Calculated properties

We ran Boltzmann equation in r2SCAN on wurtzite-derived zinc antimony nitride and found that its share of the lattice thermal conductivity that is tunnelling between modes at 300 K by the Boltzmann equation in r2SCAN is 0.56 %, its ratio of the best direction's lattice thermal conductivity to the worst's at 300 K by the Boltzmann equation in r2SCAN is 1.36, its lattice thermal conductivity in its worst direction at 300 K by the Boltzmann equation in r2SCAN is 31.20 W/(m K), its mean width of the phonons, as a share of their frequency, at 300 K by the Boltzmann equation in r2SCAN is 0.78 % and its mean lattice thermal conductivity in r2SCAN at 300 K is 36.6 W/(m K).
We ran Boltzmann equation in r2SCAN on Nd2Ta2O7Cl2 (C2/m) and found that its share of the lattice thermal conductivity that is tunnelling between modes at 300 K by the Boltzmann equation in r2SCAN is 5.20 %, its ratio of the lattice thermal conductivity in r2SCAN at 300 K in the best direction to that in the worst is 2.89, its lattice thermal conductivity in r2SCAN at 300 K in the worst direction is 3.74 W/(m K), its mean width of the phonons, as a share of their frequency, in r2SCAN at 300 K is 1.7 % and its mean lattice thermal conductivity at 300 K by the Boltzmann equation in r2SCAN is 6.41 W/(m K).
As measured, BiSiTe3 (R-3) has a thermal conductivity of 1.01 W/(m K) (polycrystal, 310 K, less the electrons' part). We ran Boltzmann equation in r2SCAN+rVV10 on trigonal BiSiTe3 (P-31m) and found that its share of the lattice thermal conductivity that is tunnelling between modes at 300 K by the Boltzmann equation in r2SCAN is 3.16 %, its ratio of the best direction's lattice thermal conductivity to the worst's at 300 K by the Boltzmann equation in r2SCAN is 3.15, its lattice thermal conductivity in its worst direction at 300 K by the Boltzmann equation in r2SCAN is 0.94 W/(m K), its mean width of the phonons, as a share of their frequency, at 300 K by the Boltzmann equation in r2SCAN is 1.40 % and its mean lattice thermal conductivity at 300 K by the Boltzmann equation in r2SCAN is 2.29 W/(m K).
When langasite-type STGS is calculated with Boltzmann equation in r2SCAN, the share of the lattice thermal conductivity that is tunnelling between modes at 300 K by the Boltzmann equation in r2SCAN is 26.17 %, the ratio of the best direction's lattice thermal conductivity to the worst's at 300 K by the Boltzmann equation in r2SCAN is 1.66, the lattice thermal conductivity in its worst direction at 300 K by the Boltzmann equation in r2SCAN is 1.44 W/(m K), the mean width of the phonons, as a share of their frequency, at 300 K by the Boltzmann equation in r2SCAN is 2.88 % and the mean lattice thermal conductivity in r2SCAN at 300 K is 1.76 W/(m K).
When pyrite-type MgSe2 is calculated with Boltzmann equation in r2SCAN+rVV10, the share of the lattice thermal conductivity that is tunnelling between modes at 300 K by the Boltzmann equation in r2SCAN is 2.00 %, the ratio of the best direction's lattice thermal conductivity to the worst's at 300 K by the Boltzmann equation in r2SCAN is 1.00, the lattice thermal conductivity in its worst direction at 300 K by the Boltzmann equation in r2SCAN is 7.39 W/(m K), the mean width of the phonons, as a share of their frequency, at 300 K by the Boltzmann equation in r2SCAN is 1.10 % and the mean lattice thermal conductivity at 300 K by the Boltzmann equation in r2SCAN is 7.39 W/(m K).
We ran Boltzmann equation in r2SCAN on Hf2(CN2)N2 (P-3m1) and found that its share of the lattice thermal conductivity that is tunnelling between modes at 300 K by the Boltzmann equation in r2SCAN is 5.75 %, its ratio of the best direction's lattice thermal conductivity to the worst's at 300 K by the Boltzmann equation in r2SCAN is 1.24, its lattice thermal conductivity in its worst direction at 300 K by the Boltzmann equation in r2SCAN is 3.11 W/(m K), its mean width of the phonons, as a share of their frequency, at 300 K by the Boltzmann equation in r2SCAN is 3.62 % and its mean lattice thermal conductivity in r2SCAN at 300 K is 3.59 W/(m K).
As measured, Cu2SiS3 (Cc) has a thermal conductivity of 1.2 W/(m K) (low-temperature allotrope, polycrystal, 298 K). When monoclinic Cu2SiS3 is calculated with Boltzmann equation in r2SCAN, the share of the lattice thermal conductivity that is tunnelling between modes at 300 K by the Boltzmann equation in r2SCAN is 3.42 %, the ratio of the best direction's lattice thermal conductivity to the worst's at 300 K by the Boltzmann equation in r2SCAN is 1.20, the lattice thermal conductivity in its worst direction at 300 K by the Boltzmann equation in r2SCAN is 4.23 W/(m K), the mean width of the phonons, as a share of their frequency, at 300 K by the Boltzmann equation in r2SCAN is 3.80 % and the mean lattice thermal conductivity in r2SCAN at 300 K is 4.54 W/(m K).
We ran Boltzmann equation in r2SCAN+rVV10 on chalcopyrite BeSiSb2 (I-42d) and found that its share of the lattice thermal conductivity that is tunnelling between modes at 300 K by the Boltzmann equation in r2SCAN is 0.16 %, its ratio of the best direction's lattice thermal conductivity to the worst's at 300 K by the Boltzmann equation in r2SCAN is 1.07, its lattice thermal conductivity in its worst direction at 300 K by the Boltzmann equation in r2SCAN is 77.02 W/(m K), its mean width of the phonons, as a share of their frequency, at 300 K by the Boltzmann equation in r2SCAN is 0.15 % and its mean lattice thermal conductivity at 300 K by the Boltzmann equation in r2SCAN is 80.38 W/(m K).
We ran Boltzmann equation in r2SCAN on trigonal Pt2InSe3 (P-3m1) and found that its share of the lattice thermal conductivity that is tunnelling between modes at 300 K by the Boltzmann equation in r2SCAN is 6.68 % and its mean width of the phonons, as a share of their frequency, at 300 K by the Boltzmann equation in r2SCAN is 1.55 %.
We ran Boltzmann equation in r2SCAN on orthorhombic La3FeO6 (Cmc21) and found that its share of the lattice thermal conductivity that is tunnelling between modes at 300 K by the Boltzmann equation in r2SCAN is 11.91 % and its mean width of the phonons, as a share of their frequency, at 300 K by the Boltzmann equation in r2SCAN is 2.58 %.
We ran Boltzmann equation in r2SCAN+rVV10 on rhombohedral TiGeO3 (R-3) and found that its share of the lattice thermal conductivity that is tunnelling between modes at 300 K by the Boltzmann equation in r2SCAN is 3.33 %, its mean width of the phonons, as a share of their frequency, at 300 K by the Boltzmann equation in r2SCAN is 3.27 % and its mean lattice thermal conductivity at 300 K by the Boltzmann equation in r2SCAN is 11.86 W/(m K).
When tetragonal hafnium germanate (I41/a) is calculated with Boltzmann equation in r2SCAN, the share of the lattice thermal conductivity that is tunnelling between modes at 300 K by the Boltzmann equation in r2SCAN is 2.99 %, the ratio of the best direction's lattice thermal conductivity to the worst's at 300 K by the Boltzmann equation in r2SCAN is 1.42, the lattice thermal conductivity in its worst direction at 300 K by the Boltzmann equation in r2SCAN is 9.72 W/(m K), the mean width of the phonons, as a share of their frequency, at 300 K by the Boltzmann equation in r2SCAN is 1.08 % and the mean lattice thermal conductivity in r2SCAN at 300 K is 12.5 W/(m K).
When orthorhombic Cd4TeS3 (Pmn21) is calculated with Boltzmann equation in r2SCAN+rVV10, the share of the lattice thermal conductivity that is tunnelling between modes at 300 K by the Boltzmann equation in r2SCAN is 2.86 %, the ratio of the best direction's lattice thermal conductivity to the worst's at 300 K by the Boltzmann equation in r2SCAN is 1.21, the lattice thermal conductivity in its worst direction at 300 K by the Boltzmann equation in r2SCAN is 3.49 W/(m K), the mean width of the phonons, as a share of their frequency, at 300 K by the Boltzmann equation in r2SCAN is 1.44 % and the mean lattice thermal conductivity at 300 K by the Boltzmann equation in r2SCAN is 3.81 W/(m K).
We ran Boltzmann equation in r2SCAN on Ag2ZnSnTe4 (I-4) and found that its share of the lattice thermal conductivity that is tunnelling between modes at 300 K by the Boltzmann equation in r2SCAN is 4.71 %, its ratio of the best direction's lattice thermal conductivity to the worst's at 300 K by the Boltzmann equation in r2SCAN is 1.02, its lattice thermal conductivity in r2SCAN at 300 K in the worst direction is 1.66 W/(m K), its mean width of the phonons, as a share of their frequency, at 300 K by the Boltzmann equation in r2SCAN is 3.85 % and its mean lattice thermal conductivity at 300 K by the Boltzmann equation in r2SCAN is 1.69 W/(m K).
When rhombohedral Ca2AsI (R-3m) is calculated with Boltzmann equation in r2SCAN, the share of the lattice thermal conductivity that is tunnelling between modes at 300 K by the Boltzmann equation in r2SCAN is 3.35 %, the ratio of the best direction's lattice thermal conductivity to the worst's at 300 K by the Boltzmann equation in r2SCAN is 1.97, the lattice thermal conductivity in its worst direction at 300 K by the Boltzmann equation in r2SCAN is 1.30 W/(m K), the mean width of the phonons, as a share of their frequency, at 300 K by the Boltzmann equation in r2SCAN is 2.14 % and the mean lattice thermal conductivity in r2SCAN at 300 K is 2.2 W/(m K).
We ran Boltzmann equation in r2SCAN on La4MgSi3O13 (P63) and found that its share of the lattice thermal conductivity that is tunnelling between modes at 300 K by the Boltzmann equation in r2SCAN is 33.45 %, its ratio of the best direction's lattice thermal conductivity to the worst's at 300 K by the Boltzmann equation in r2SCAN is 1.08, its lattice thermal conductivity in its worst direction at 300 K by the Boltzmann equation in r2SCAN is 1.65 W/(m K), its mean width of the phonons, as a share of their frequency, at 300 K by the Boltzmann equation in r2SCAN is 3.56 % and its mean lattice thermal conductivity in r2SCAN at 300 K is 1.69 W/(m K).
When ZnAl2Te4 (I-4) is calculated with Boltzmann equation in r2SCAN, the share of the lattice thermal conductivity that is tunnelling between modes at 300 K by the Boltzmann equation in r2SCAN is 1.00 %, the ratio of the best direction's lattice thermal conductivity to the worst's at 300 K by the Boltzmann equation in r2SCAN is 1.10, the lattice thermal conductivity in its worst direction at 300 K by the Boltzmann equation in r2SCAN is 6.00 W/(m K), the mean width of the phonons, as a share of their frequency, at 300 K by the Boltzmann equation in r2SCAN is 0.70 %, the mean lattice thermal conductivity at 300 K by the Boltzmann equation in r2SCAN is 6.19 W/(m K) and the mean lattice thermal conductivity in r2SCAN at 300 K in grains of 20 nm is 1.6 W/(m K).
When trigonal Bi4MgTe7 (P-3m1) is calculated with Boltzmann equation in r2SCAN+rVV10, the share of the lattice thermal conductivity that is tunnelling between modes at 300 K by the Boltzmann equation in r2SCAN is 8.75 %, the ratio of the best direction's lattice thermal conductivity to the worst's at 300 K by the Boltzmann equation in r2SCAN is 3.66, the lattice thermal conductivity in its worst direction at 300 K by the Boltzmann equation in r2SCAN is 0.49 W/(m K), the mean width of the phonons, as a share of their frequency, at 300 K by the Boltzmann equation in r2SCAN is 2.95 % and the mean lattice thermal conductivity at 300 K by the Boltzmann equation in r2SCAN is 1.37 W/(m K).
When HgBe3Te4 (P-43m) is calculated with Boltzmann equation in r2SCAN, the share of the lattice thermal conductivity that is tunnelling between modes at 300 K by the Boltzmann equation in r2SCAN is 1.52 %, the ratio of the best direction's lattice thermal conductivity to the worst's at 300 K by the Boltzmann equation in r2SCAN is 1.00, the lattice thermal conductivity in its worst direction at 300 K by the Boltzmann equation in r2SCAN is 6.60 W/(m K), the mean width of the phonons, as a share of their frequency, at 300 K by the Boltzmann equation in r2SCAN is 1.02 % and the mean lattice thermal conductivity in r2SCAN at 300 K is 6.6 W/(m K).
When tetragonal NaAlTe2 (I4/mcm) is calculated with Boltzmann equation in r2SCAN+rVV10, the share of the lattice thermal conductivity that is tunnelling between modes at 300 K by the Boltzmann equation in r2SCAN is 13.79 %, the ratio of the best direction's lattice thermal conductivity to the worst's at 300 K by the Boltzmann equation in r2SCAN is 3.78, the lattice thermal conductivity in its worst direction at 300 K by the Boltzmann equation in r2SCAN is 0.53 W/(m K), the mean width of the phonons, as a share of their frequency, at 300 K by the Boltzmann equation in r2SCAN is 6.74 % and the mean lattice thermal conductivity at 300 K by the Boltzmann equation in r2SCAN is 1.03 W/(m K).
When pyroxene-type BiGaO3 is calculated with Boltzmann equation in r2SCAN, the share of the lattice thermal conductivity that is tunnelling between modes at 300 K by the Boltzmann equation in r2SCAN is 15.33 %, the ratio of the best direction's lattice thermal conductivity to the worst's at 300 K by the Boltzmann equation in r2SCAN is 2.12, the lattice thermal conductivity in r2SCAN at 300 K in the worst direction is 1.89 W/(m K), the mean width of the phonons, as a share of their frequency, at 300 K by the Boltzmann equation in r2SCAN is 2.80 % and the mean lattice thermal conductivity at 300 K by the Boltzmann equation in r2SCAN is 3.02 W/(m K).
When Li2CdGeS4 (Pmn21) is calculated with Boltzmann equation in r2SCAN+rVV10, the share of the lattice thermal conductivity that is tunnelling between modes at 300 K by the Boltzmann equation in r2SCAN is 2.56 %, the ratio of the lattice thermal conductivity in r2SCAN with dispersion forces at 300 K in the best direction to that in the worst is 1.86, the lattice thermal conductivity in r2SCAN with dispersion forces at 300 K in the worst direction is 3.31 W/(m K), the mean width of the phonons, as a share of their frequency, in r2SCAN with dispersion forces at 300 K is 1.3 % and the mean lattice thermal conductivity at 300 K by the Boltzmann equation in r2SCAN is 4.77 W/(m K).
When orthorhombic BaAu2GeSe4 (I222) is calculated with Boltzmann equation in r2SCAN+rVV10, the share of the lattice thermal conductivity that is tunnelling between modes at 300 K by the Boltzmann equation in r2SCAN is 7.50 %, the ratio of the lattice thermal conductivity in r2SCAN with dispersion forces at 300 K in the best direction to that in the worst is 3.06, the lattice thermal conductivity in r2SCAN with dispersion forces at 300 K in the worst direction is 0.47 W/(m K), the mean width of the phonons, as a share of their frequency, in r2SCAN with dispersion forces at 300 K is 3.0 % and the mean lattice thermal conductivity at 300 K by the Boltzmann equation in r2SCAN is 0.98 W/(m K).
When SrCdSnSe4 (Ama2) is calculated with Boltzmann equation in r2SCAN+rVV10, the share of the lattice thermal conductivity that is tunnelling between modes at 300 K by the Boltzmann equation in r2SCAN is 11.00 %, the ratio of the best direction's lattice thermal conductivity to the worst's at 300 K by the Boltzmann equation in r2SCAN is 1.51, the lattice thermal conductivity in its worst direction at 300 K by the Boltzmann equation in r2SCAN is 0.83 W/(m K), the mean width of the phonons, as a share of their frequency, at 300 K by the Boltzmann equation in r2SCAN is 2.60 %, the mean lattice thermal conductivity at 300 K by the Boltzmann equation in r2SCAN is 1.00 W/(m K) and the mean lattice thermal conductivity in r2SCAN with dispersion forces at 300 K in grains of 20 nm is 0.498 W/(m K).
We ran Boltzmann equation in r2SCAN on MgSnAsP (I212121) and found that its share of the lattice thermal conductivity that is tunnelling between modes at 300 K by the Boltzmann equation in r2SCAN is 0.58 %, its ratio of the best direction's lattice thermal conductivity to the worst's at 300 K by the Boltzmann equation in r2SCAN is 1.08, its lattice thermal conductivity in r2SCAN at 300 K in the worst direction is 12.8 W/(m K), its mean width of the phonons, as a share of their frequency, at 300 K by the Boltzmann equation in r2SCAN is 0.79 % and its mean lattice thermal conductivity at 300 K by the Boltzmann equation in r2SCAN is 13.36 W/(m K).
When tetragonal CuBe2GaSe4 (I-42m) is calculated with Boltzmann equation in r2SCAN, the share of the lattice thermal conductivity that is tunnelling between modes at 300 K by the Boltzmann equation in r2SCAN is 0.66 %, the ratio of the best direction's lattice thermal conductivity to the worst's at 300 K by the Boltzmann equation in r2SCAN is 1.17, the lattice thermal conductivity in its worst direction at 300 K by the Boltzmann equation in r2SCAN is 15.25 W/(m K), the mean width of the phonons, as a share of their frequency, in r2SCAN at 300 K is 0.9 % and the mean lattice thermal conductivity at 300 K by the Boltzmann equation in r2SCAN is 16.96 W/(m K).
We ran Boltzmann equation in r2SCAN on orthorhombic magnesium orthovanadate (Cmce) and found that its share of the lattice thermal conductivity that is tunnelling between modes at 300 K by the Boltzmann equation in r2SCAN is 6.00 %, its ratio of the best direction's lattice thermal conductivity to the worst's at 300 K by the Boltzmann equation in r2SCAN is 1.22, its lattice thermal conductivity in its worst direction at 300 K by the Boltzmann equation in r2SCAN is 8.65 W/(m K), its mean width of the phonons, as a share of their frequency, at 300 K by the Boltzmann equation in r2SCAN is 1.40 % and its mean lattice thermal conductivity at 300 K by the Boltzmann equation in r2SCAN is 9.50 W/(m K).
We ran Boltzmann equation in r2SCAN on In2TeO6 (P42/mnm) and found that its share of the lattice thermal conductivity that is tunnelling between modes at 300 K by the Boltzmann equation in r2SCAN is 1.98 %, its ratio of the lattice thermal conductivity in r2SCAN at 300 K in the best direction to that in the worst is 1.06, its lattice thermal conductivity in r2SCAN at 300 K in the worst direction is 19.31 W/(m K), its mean width of the phonons, as a share of their frequency, in r2SCAN at 300 K is 1.1 % and its mean lattice thermal conductivity at 300 K by the Boltzmann equation in r2SCAN is 19.71 W/(m K).
When orthorhombic Y3GaS2 (Immm) is calculated with Boltzmann equation in r2SCAN, the share of the lattice thermal conductivity that is tunnelling between modes at 300 K by the Boltzmann equation in r2SCAN is 0.95 % and the mean width of the phonons, as a share of their frequency, at 300 K by the Boltzmann equation in r2SCAN is 0.79 %.
When hexagonal Ca3SbBO3 (P63/mmc) is calculated with Boltzmann equation in r2SCAN+rVV10, the share of the lattice thermal conductivity that is tunnelling between modes at 300 K by the Boltzmann equation in r2SCAN is 8.39 %, the ratio of the best direction's lattice thermal conductivity to the worst's at 300 K by the Boltzmann equation in r2SCAN is 1.28, the lattice thermal conductivity in its worst direction at 300 K by the Boltzmann equation in r2SCAN is 2.87 W/(m K), the mean width of the phonons, as a share of their frequency, at 300 K by the Boltzmann equation in r2SCAN is 3.97 % and the mean lattice thermal conductivity in r2SCAN with dispersion forces at 300 K is 3.13 W/(m K).
We ran Boltzmann equation in r2SCAN on Ag6SiO4(SO4) (I41/amd) and found that its share of the lattice thermal conductivity that is tunnelling between modes at 300 K by the Boltzmann equation in r2SCAN is 29.66 % and its mean width of the phonons, as a share of their frequency, in r2SCAN at 300 K is 5.5 %.
As measured, MgTiO3 (R-3) has a thermal conductivity of 6.7 W/(m K) (ceramic, 298 K, 1.7% porosity). When lithium niobate-type magnesium titanate is calculated with Boltzmann equation in r2SCAN, the share of the lattice thermal conductivity that is tunnelling between modes at 300 K by the Boltzmann equation in r2SCAN is 4.13 %, the ratio of the best direction's lattice thermal conductivity to the worst's at 300 K by the Boltzmann equation in r2SCAN is 1.04, the lattice thermal conductivity in r2SCAN at 300 K in the worst direction is 12.2 W/(m K), the mean width of the phonons, as a share of their frequency, at 300 K by the Boltzmann equation in r2SCAN is 1.30 % and the mean lattice thermal conductivity at 300 K by the Boltzmann equation in r2SCAN is 12.56 W/(m K).